Calculated properties

Experimentally, CdTe (F-43m) has a refractive index of 2.67 (at 2000 nm).
Q: What does HSE12s give for cinnabar CdTe (space group P3121)?
A: The strong-absorption onset (α = 10 μm⁻¹) is 2.912 eV, the reflectance at 589 nm is 31.62 %, the index of refraction at 589 nm is 3.550, the k (589 nm) is 0.255, the index of refraction at 193 nm is 1.501 and the k (193 nm) is 2.405.

Q: What does HSE06+D3(BJ) give for O (oxygen) (space group No. 92)?
A: The computed band gap is 4.09 eV.

Q: What does MN12-SX give for MgWN2 (space group P63/mmc) (-1% biaxial strain in the (0001) plane)?
A: The computed minimum vertical band gap is 2.630 eV.

Q: What does HSE06 give for Mn2La2O5 (space group No. 55) (+4.5% shear deformation between [001] and [010])?
A: The total magnetic moment per atom is 0.89 Bohr magnetons per atom.

Task: estimate the LDA+SOC result for SnHf2Se3Te3 (space group No. 156) (remark: doubtful: the average over energy may be far from the value at the Fermi level itself, and can even change the other way).
Answer: electronic density of states near the Fermi level (within about 0.2 eV) 0.282 states/eV per atom

Q: What does r2SCAN give for Al3Ni8CoTi4 (space group No. 123) (at p = 8 GPa)?
A: The lattice parameter along the a axis is 2.693 Å, the lattice constant c is 26.15 Å, the density ρ is 7.015 g/cm3, the mean nearest-neighbor separation is 2.465 Å and the average Ni-site bond length (13 nearest neighbors) is 2.604 Å.

Task: estimate the SevenNet-l3i5 (machine-learned potential) result for LaAu2InO4 (space group C2/m).
Answer: bulk modulus 99 GPa

Task: estimate the MACE-MPA-0 (machine-learned potential) result for Nb6GeSb (space group No. 200).
Answer: ΔH_f -0.30 eV per atom

When unstrained BeO (P42/mnm) is measured, the volume is 6.97 Å³/atom (diffraction).
Task: estimate the PET-MAD-S 1.6+D3(BJ) (machine-learned potential) result for BeO (space group P42/mnm) (+2% biaxial strain in the (100) plane).
Answer: volume per atom 7.2 Å3/atom

Q: What does PBEsol give for Pt2PdPTe (space group No. 11)?
A: The electronic density of states near the Fermi level (within about 0.2 eV) is 0.438 states/eV per atom.

Q: What does r2SCAN+D3(BJ) give for C3H3IN2O3 (space group P21/m) (at 4.5 GPa)?
A: The volume per atom is 10.4 Å3/atom.

In the lab, CsVCl3 (P63/mmc) shows a = 7.23, c = 6.03 Å (hexagonal, CsNiCl3 type).
Q: What does r2SCAN give for CsVCl3 (cesium vanadium trichloride) (space group No. 194) (remark: doubtful: the run may have ended in a false, metastable or unconverged electronic or spin state)?
A: The lattice parameter along the a axis is 7.339 Å, the lattice constant c is 5.770 Å, the density ρ is 3.581 g/cm3, the mean nearest-neighbor separation is 2.700 Å, the minimum first-shell distance around Cl is 2.461 Å and the first-shell Cl bond distance (max.) is 2.461 Å.

Task: estimate the PBEsol result for GaInSc2O6 (space group No. 146) (remark: doubtful).
Answer: directional harmonic mean hole mass ⟨1/m_h*⟩⁻¹ 2.226 m0

Q: What does v2-sregTM give for Al2Ru2La2C (space group No. 12)?
A: The electronic density of states near the Fermi level (within about 0.2 eV) is 0.583 states/eV per atom.

Q: What does N12 give for RhNb (space group No. 51)?
A: The ΔH_f is -0.41 eV per atom.

Q: What does r2SCAN give for Zn2CdMgO4 (space group No. 160)?
A: The volume per atom is 12.9 Å3/atom.

Task: estimate the r2SCAN result for AlTiO3 (space group No. 160) (remark: doubtful).
Answer: directional harmonic mean hole mass ⟨1/m_h*⟩⁻¹ 5.265 m0

Task: estimate the MACE-MPA-0 (machine-learned potential) result for Al5Pt2Co2Rh (space group No. 123).
Answer: volume per atom 13.2 Å3/atom

Task: estimate the vdW-DF-cx result for WRh2Al (space group P4/mmm) (remark: doubtful: it includes the strain energy of another functional's geometry).
Answer: ΔH_f -0.60 eV per atom

Q: What does HSE06 give for ZnAg2SiSe2Te2 (space group No. 5)?
A: The computed band gap is 1.22 eV.

Q: What does SevenNet-0 (machine-learned potential) give for Co5NbTi4 (space group No. 123) (under biaxial strain of -0.8% in the (100) plane)?
A: The total energy per atom referenced to zero strain is 0.229 meV atom⁻¹ and the direction-averaged in-plane stress σ_ip (positive for tension) is -0.315 GPa.

Task: estimate the PBEsol+DMFT result for CoIr9Ru2 (space group No. 123) (at p = 3 GPa).
Answer: largest long-lived d-shell local moment in the paramagnetic state 0.387 Bohr magnetons, highest instantaneous on-site magnetic moment of the d electrons 1.567 Bohr magnetons and quasi-particle mass in units of the bare band mass 1.139

Q: What does LDA give for Ni4PtCo2Mn (space group No. 123)?
A: The orbital magnetic moment of the most magnetic element is 0.021 Bohr magnetons, the Poisson's ratio ν_H in the Hill approximation is 0.287, the polycrystalline longitudinal sound velocity is 5.758 km s⁻¹, the transverse sound velocity v_t of the polycrystalline aggregate is 3.144 km s⁻¹ and the Debye temperature from elastic constants is 472.3 K.

Task: estimate the PET-MAD-S 1.6 (machine-learned potential) result for Hg2Cd2SSe3 (space group No. 160).
Answer: stiffness matrix element C44 12.11 GPa, Poisson's ratio ν_H in the Hill approximation 0.374, polycrystalline longitudinal sound velocity 3.231 km s⁻¹, transverse sound velocity v_t of the polycrystalline aggregate 1.448 km s⁻¹ and Debye temperature from elastic constants 159.4 K

Q: What does r2SCAN give for CoSeS (space group Pmn21) (no spin)?
A: The electronic density of states near the Fermi level (within about 0.4 eV) is 0.770 states/eV per atom.

Task: estimate the HSE06 result for PdCeAs2 (space group No. 129).
Answer: electronic density of states near the Fermi level (within about 0.2 eV) 0.601 states/eV per atom

Q: What does LAK give for Pb5SnO8 (space group No. 2)?
A: The strong-absorption onset (α = 10 μm⁻¹) is 3.131 eV, the reflectance at 589 nm is 17.63 %, the index of refraction at 589 nm is 2.448, the k (589 nm) is 0.000, the index of refraction at 193 nm is 1.567 and the k (193 nm) is 1.418.

Task: estimate the HSE06 result for Zn6AgBa (space group No. 123) (remark: doubtful: it includes the strain energy of another functional's geometry).
Answer: ΔH_f -0.06 eV per atom

Task: estimate the BEEF-vdW result for SnCr2MnO6 (space group No. 146).
Answer: total magnetic moment per atom 0.10 Bohr magnetons per atom

Task: estimate the HSE06 result for Si3Ge5 (space group No. 160) (under biaxial strain of +3% in the (0001) plane).
Answer: lattice parameter along the a axis 4.066 Å, lattice constant c 38.28 Å, density ρ 4.067 g/cm3, mean nearest-neighbor separation 2.423 Å, minimum first-shell distance around Ge 2.408 Å and first-shell Ge bond distance (max.) 2.481 Å

Q: What does LDA give for CdHgBeS3 (space group No. 44)?
A: The conduction-band effective mass is 0.12 m0.

Q: What does SG4 give for AuAg3S2 (space group No. 155)?
A: The ΔH_f is 0.03 eV per atom.